Calculated properties

Task: estimate the r2SCAN+rVV10 result for AlHg2CuSe4 (space group I-42m).
Answer: mean atomic volume 24.9 Å³ per atom

Q: What does r²SCAN give for Fe3Ta2Ge (space group P6_3/mmc)?
A: The mean atomic volume is 13.6 Å³ per atom.

Experimentally, HgSe (F-43m) has a volume of 28.07 Å³/atom (diffraction).
Task: estimate the r2SCAN+rVV10 result for cinnabar-type mercury(II) selenide.
Answer: mean atomic volume 26.1 Å³ per atom

Task: estimate the r2SCAN+U result for MoAlO3 (space group P2_1/c).
Answer: mean atomic volume 9.9 Å³ per atom

Q: What does r²SCAN give for Nb4TaSr2O9 (space group P4/mmm)?
A: The mean atomic volume is 13.0 Å³ per atom.

Experimentally, Bi2Te3 (R-3m) has a volume of 33.95 Å³/atom (diffraction).
Q: What does rev-vdW-DF2 give for rhombohedral Bi2Te3 (space group R-3m)?
A: The mean atomic volume is 34.9 Å³ per atom.

Q: What does r²SCAN give for GeSi2O6 (space group C2)?
A: The mean atomic volume is 12.9 Å³ per atom.

Task: estimate the LDA result for CaSr8Ba4 (space group R-3m).
Answer: mean atomic volume 48.9 Å³ per atom